Calculated properties

1. α-LiH$_{2}$N, -4.5% biaxial strain in the (110) plane: HSE06@PBE computed minimum direct band gap 5.203 eV
2. InGaN$_{2}$ (P3m1, trigonal): GW (G₀W₀@LDA) computed minimum direct band gap 1.013 eV; vs measured: In0.5Ga0.5N (alloy, wurtzite, P63mc): band gap 1.75 eV (film, 295 K, optical absorption)
3. zinc-blende tin carbide (F-43m, cubic): GW (G₀W₀@PBE) computed minimum direct band gap 1.246 eV
4. SnTiO3 (Pm-3m), on the lattice of SnZrO3: TPSS computed minimum direct band gap 1.358 eV